First-principles data

At the HSE06 level, KNa₂Hg₃SbP in R3m, rhombohedral (fixed KNa₂Au₃SbP cell) shows a calculated band-gap energy of 0.0 eV.
At the r²SCAN level, TiSi in Cmcm, orthorhombic shows a ΔHf of -0.8 eV per atom. When TiSi (Pnma) is measured, the formation enthalpy is -39.2 kcal/mol, or -0.85 eV/atom (298 K).
According to r2SCAN+rVV10, Hf₂TiTe₆ in C2/m, monoclinic has a minimum optical phonon frequency ω_min at the Γ point (imaginary modes negative) of 44.35 cm-1.
At the HSE06 level, ordered Hg₀.₅Mg₀.₅Se₀.₇₅Te₀.₂₅ in P-4m2, tetragonal (+1.6% biaxial (100) strain at constant perpendicular cell length) shows a calculated band-gap energy of 0.9 eV.
At the rVV10 level, ordered Bi₂S₁.₅Se₀.₅Te in R3m, rhombohedral shows a calculated direct band gap of 0.421 eV.
According to MEAM (force field), FeSi-type PdAl (biaxial ε∥ = +2%, (001) plane) (remark: without LO-TO splitting) has a highest-frequency Γ mode without LO–TO splitting of 317 cm-1.
According to HISS, cristobalite-type GeO₂ in P4₁2₁2, tetragonal (+0.75% [100] uniaxial strain) has a calculated band-gap energy of 6.8 eV. Experiment gives unstrained GeO2 (rutile, P42/mnm) an optical gap of 5.35 eV (direct-allowed transition).
According to PET-MAD-S 1.6 (machine-learned potential), Cd4ZnS4Te in I-4m2 has a minimum optical phonon frequency ω_min at the Γ point (imaginary modes negative) of 31.33 cm-1, an orientation-averaged phonon thermal conductivity at 300 K of 3.961 W m-1 K-1, a κph(300 K) perpendicular to the c axis of 4.765 W m-1 K-1 and a direction-averaged lattice contribution to the thermal conductivity at 300 K with every element isotopically pure of 4.050 W m-1 K-1.
According to HSE03, HfTiMnAu in P4mm (on the lattice of HfTiMnNi) has a mean density of states in a window of roughly ±0.2 eV centred on EF of 0.593 states/eV per atom and a mean magnitude of the group velocity on the Fermi surface of 4.030 10⁵ m/s.
At the PBEsol level, ordered Cs₀.₅Li₀.₅H in R3m, rhombohedral shows a mh* (harmonic average over directions) of 0.825 m_e.
According to r²SCAN, Ni2AuCd in P4/mmm (-1% uniaxial strain along [100]) has a lattice parameter c of 3.480 angstrom, a D_calc of 12.48 g/cm3, an average nearest-neighbor distance of 2.660 angstrom, a minimum distance from Ni to its nearest neighbors of 2.660 angstrom, a d_max from Ni to its first coordination shell of 2.857 angstrom and a mean transverse strain ε_trans of 0.455 %.
According to HSE06, WNb₆Pd in I4/mmm, tetragonal has a minimum optical phonon frequency ω_min at the Γ point (imaginary modes negative) of 120.0 cm-1.
At the HSE06 level, ordered Mg₀.₂₅Cd₀.₂₅Zn₀.₅S in Cm, monoclinic (biaxial ε∥ = +0.8%, (001) plane) shows a calculated band-gap energy of 3.1 eV.
According to BEEF-vdW, ScPdAg in Fmm2, orthorhombic has a mean density of states in a window of roughly ±0.4 eV centred on EF of 0.556 states/eV per atom.
At the PBEsol on HSE06 bands+SOC level, ordered In₀.₅Al₀.₅Sb in R3m, rhombohedral (remark: doubtful) shows a basal-plane μp at 300 K of 1163 cm2/V·s, a μh along c at 300 K of 284.4 cm2/V·s, a mean in-plane hole mobility at 300 K (plane of strain) of 1163 cm2/V·s and a hole mobility μh normal to the plane of strain at 300 K of 284.4 cm2/V·s. Experiment gives In0.5Al0.5Sb (alloy, F-43m) a hole mobility of 80 cm²/(V s) (298 K). Experiment gives In0.5Al0.5Sb (alloy, F-43m) a hole mobility of 80 cm²/(V s) (298 K, p-type).
At the rev-vdW-DF2 level, delafossite LaCuO2 in R-3m (-1.2% biaxial strain in the (0001) plane) (remark: without LO-TO splitting) shows a highest-frequency Γ mode without LO–TO splitting of 628 cm-1. In experiments on unstrained LaCuO2 (3-layer polytype, R-3m), the highest zone-centre phonon is 652 cm⁻¹ (powder, Raman).
According to PBEsol, Sr₂GaSn in Amm2, orthorhombic (remark: without LO-TO splitting) has a highest-frequency Γ mode without LO–TO splitting of 163 cm-1.
According to PBEsol, ordered Cs₀.₂K₀.₈F in C2/m, monoclinic has a highest Γ-point phonon frequency of the simulation cell of 257.1 cm-1.
At the vdW-DF3-opt1 level, TaVSi₂As₂ in P4mm, tetragonal shows a ΔHf of -0.5 eV per atom.
According to r²SCAN, CSi₉ in R3m, rhombohedral has a ΔHf of 0.2 eV per atom.
At the HSEsol level, AgCuHgPbTe4 in I-4 shows a calculated band-gap energy of 0.0 eV.
According to PET-OMat-S (machine-learned potential), YFe2P2 in I4/mmm has a G_VRH of 108.1 GPa, a VRH Young's modulus of 259.8 GPa, an elastic tensor component C11 of 318.3 GPa, an elastic tensor component C12 of 109.5 GPa, an elastic tensor component C13 of 75.20 GPa and an elastic tensor component C33 of 195.8 GPa.
According to PBEsol, SrMgIrGa in R3m, rhombohedral (fixed SrMgNiGa cell) has an out-of-plane (c-axis) ρλ product of 60.47 10⁻¹⁶ Ω m².
At the r²SCAN level, AgAuGa₂Se₄ in I-4, tetragonal shows a ΔHf of -0.5 eV per atom.